DFT results

ScSrS2 in R-3m, on the lattice of CaScS2 by DFT (PBEsol) => second-order elastic constant C13 89.39 GPa, second-order elastic constant C33 171.5 GPa, second-order elastic constant C44 95.51 GPa, ν_VRH 0.270, longitudinal wave speed c_L in a polycrystal 6.726 km/s, aggregate shear-wave velocity V_S 3.777 km/s
GaLaH6 in R-3m by optB86b-vdW => DOS near E_F (about ±0.2 eV) 0.066 states/eV per atom
Be2Hg2MgS5 in I-4m2 by DFT (PBEsol) => volume 20 Å³ per atom
Al2PtCo in P2_1 by hybrid DFT (HSE06) => calculated band gap 0.0 eV
AgLaO3 in Pm-3m by WC => DOS near E_F (about ±0.2 eV) 0.173 states/eV per atom
Sn2Ni3Cu2 in C2/m, +1.5% biaxial strain in the (001) plane by DFT (r2SCAN) => calculated band gap 0.0 eV
Bi3AgNi4Ca2 in P-4m2 by DFT (r2SCAN) => formation enthalpy -0.2 eV atom⁻¹
ε-dititanium nitride in P4_2/mnm, -4.5% uniaxial strain along [001] by GFN1-xTB (tight binding) => strain energy E_s 18.50 meV/atom, uniaxial stress σ (positive in tension) -11.21 GPa
RuNi2AlC in P4/mmm by DFT (LDA) => calculated band gap 0.0 eV
LaTlSe2 in R-3m by WC => conduction-band effective mass 1.35 m0
VNa2RbO4 in I-42m by hybrid DFT (HSE06) => calculated direct band gap 5.585 eV
TiOF2 in Cmmm, on the lattice of NbOF2 by DFT (r2SCAN) => calculated band gap 2.0 eV [lab value: unstrained TiOF2 (cubic, Pm-3m): band gap = 2.97 eV (powder, UV-Vis diffuse reflectance)]
Cr3Rh4 in I4/mmm by DFT (r2SCAN) => volume 13 Å³ per atom
ordered Zr0.5Hf0.5S1.75Se0.25 in Cm, at 8 GPa by hybrid DFT (HSE06) => volume 21 Å³ per atom
AlLaSiO5 in C2/c by HSE06+BSE => R at 589 nm 9.495 %, index of refraction at 589 nm 1.891
Mg3TaAu4 in P4/mmm, on the lattice of Mg3HfAu4 by DFT (r2SCAN) => second-order elastic constant C33 121.3 GPa, second-order elastic constant C44 61.05 GPa, ν_VRH 0.331, longitudinal wave speed c_L in a polycrystal 3.408 km/s, aggregate shear-wave velocity V_S 1.714 km/s, Debye temperature from elastic wave velocities 218.4 K
MgRb2H4 in I4/mmm by AM05 => formation enthalpy -0.3 eV atom⁻¹
SnPt2Cr in Fm-3m by hybrid DFT (HSE06) (remark: not the ground state) => DOS near E_F (about ±0.2 eV) 0.382 states/eV per atom, spin polarization around the Fermi energy 15.09 %, maximum spin magnetic moment on a single atom 3.846 μ_B
Mg3La4Ge in P4/mmm, +1.5% biaxial strain in the (110) plane, other dimensions held by DFT (PBEsol) => calculated band gap 0.0 eV
ZnRu3Hf4 in P4/mmm by OFR2 => DOS near E_F (about ±0.2 eV) 0.252 states/eV per atom
TlAuI4 in C2/m, at 0.5 GPa by HSEsol => calculated direct band gap 1.039 eV, median of the optical transition energies 3.462 eV
InSc2Y2N5 in C2/m by hybrid DFT (HSE06) (remark: doubtful: it includes the strain energy of another functional's geometry) => ΔE vs. Imm2 order -6.479 meV/atom
Ga4AlP5 in I-4m2 by GFN1-xTB (tight binding) => frequency of the lowest Γ-point optical mode (negative values denote imaginary frequencies) 69.73 cm^-1
Pt3Cu5 in P4mm by rev-vdW-DF2 (remark: doubtful: it includes the strain energy of another functional's geometry) => formation enthalpy -0.1 eV atom⁻¹
MgRbSb in P4/nmm by PET-OMAD-S (machine-learned potential) => second-order elastic constant C44 9.80 GPa, ν_VRH 0.246, longitudinal wave speed c_L in a polycrystal 3.146 km/s, aggregate shear-wave velocity V_S 1.826 km/s, Debye temperature from elastic wave velocities 188.0 K
Pd2SnSeS2 in C2/m by DFT (PBEsol) => formation enthalpy -0.4 eV atom⁻¹
CdU in P4/mmm by DFT (r2SCAN) => calculated band gap 0.0 eV
Al6CrHf in P4/mmm by DFT (r2SCAN) (remark: doubtful) => Voigt–Reuss–Hill shear modulus 91.44 GPa, VRH Young's modulus 214.0 GPa, second-order elastic constant C11 198.5 GPa, second-order elastic constant C12 76.44 GPa, second-order elastic constant C13 49.45 GPa, second-order elastic constant C33 226.6 GPa
Ir3Ca2As4 in P4mm by DFT (LDA) (remark: doubtful) => DOS near E_F (about ±0.2 eV) 0.404 states/eV per atom
CdCr2VO6 in R3 by mTASK => total magnetic moment per atom 0.7 μB per atom
AlAgPtRu in F-43m by WC (remark: doubtful: the average over energy may be far from the value at the Fermi level itself, and can even change the other way) => DOS near E_F (about ±0.2 eV) 1.304 states/eV per atom
Nb4Ta3Hf in Cmmm by DFT (r2SCAN) => volume 19 Å³ per atom